Calculated properties

| Crystal | Symmetry | System | Method | Volume [Å³ per atom] | measured |
|---|---|---|---|---|---|
| BiSbS2Te | P2/m, No. 10 | - | LDA | 26.2 | - |
| GeSiC | Imm2, No. 44 | +1.5% uniaxial strain along [100] | r²SCAN+rVV10 | 14.3 | - |
| YTl2BiSe3S | Pm, No. 6 | - | SevenNet-0 (machine-learned potential) | 29.5 | - |
| PbHfO3 (lead hafnate) | R3m, No. 160 | - | GGA-PBEsol | 14.1 | PbHfO3 (Pbam): volume = 14.10 Å³/atom (100 K, diffraction) |
| Mg2Lu2Zr | I4/mmm, No. 139 | - | r²SCAN+SOC | 25.1 | - |
| MnAu5 | Cmmm, No. 65 | - | r²SCAN+rVV10 | 16.9 | - |
| MgPb4S5 | R3m, No. 160 | - | HSE06 | 32.1 | - |
| InGa3N4 | R3m | - | r²SCAN | 12.4 | - |
| AgInTe2O8 | C2/m, No. 12 | -1.5% biaxial strain in the (001) plane | r²SCAN | 15.8 | - |
| Sr6PbO8 | Fm-3m, No. 225 | - | MACE-MPA-0 (machine-learned potential) | 18.2 | - |
| Ti6Zn2C | P-62m, No. 189 | - | GGA-PBEsol | 14.3 | - |
| SrPdO3 | P6_3mc, No. 186 | - | MS1 | 14.3 | - |
| CdAlSbTe | R3m, No. 160 | - | GGA-PBEsol | 31.4 | - |
| zinc blende mercury selenide | F-43m, No. 216 | -3% biaxial strain in the (111) plane | HSE06 | 28.6 | unstrained HgSe (F-43m): volume = 28.07 Å³/atom (diffraction) |
| Cd2TiSe2S2 | Fmm2, No. 42 | - | r²SCAN | 27.5 | - |
| Sn2TiTe6 | C2/m, No. 12 | - | r²SCAN+rVV10 | 30.9 | - |
| LiZnPtSn | F-43m, No. 216 | - | r²SCAN | 15.9 | - |
| InGaNAs | R3m | -1% biaxial strain in the (0001) plane | LDA | 18.3 | - |
| CaSrAgGa | F-43m, No. 216 | - | r²SCAN | 27.1 | - |
| Mg5Au3 | Cmmm, No. 65 | - | PET-OMat-S (machine-learned potential) | 18.9 | - |
| TaPt | Cmcm, No. 63 | +3% biaxial strain in the (010) plane | r²SCAN | 17.2 | - |
| C11b Cr2Al | - | - | PET-OMat-S (machine-learned potential) | 12.9 | - |
| H4FeO2Br2 | C2/m, No. 12 | - | r²SCAN | 14.2 | - |
| CsMgAuSe2 | Cmme, No. 67 | - | PET-OMat-S (machine-learned potential) | 31.4 | - |
| ReMoB2 | Amm2, No. 38 | - | r²SCAN | 10.1 | - |
| ordered Mg0.6Zn0.4 | P-3m1, No. 164 | - | PET-MAD-S 1.6 (machine-learned potential) | 19.6 | - |
| Ag2LaPtGa | I4mm, No. 107 | - | r²SCAN | 20.8 | - |
| BaAl2Se2Te2 | Cccm, No. 66 | +1% uniaxial strain along [100] | PET-OMAD-S (machine-learned potential) | 31.6 | - |
| NbRh | Cmmm, No. 65 | - | GGA-PBEsol | 15.4 | NbRh (P4/mmm): volume = 15.38 Å³/atom (diffraction) |
| Al2BP2As | I-4m2 | - | r²SCAN | 18.1 | - |
| Nb2Cu | I4/mcm | - | r²SCAN+rVV10 | 15.9 | - |
| Na2NiO2 | P-3m1, No. 164 | - | GGA-PBEsol | 13.6 | Na2NiO2 (Cmc21): volume = 11.84 Å³/atom (diffraction) |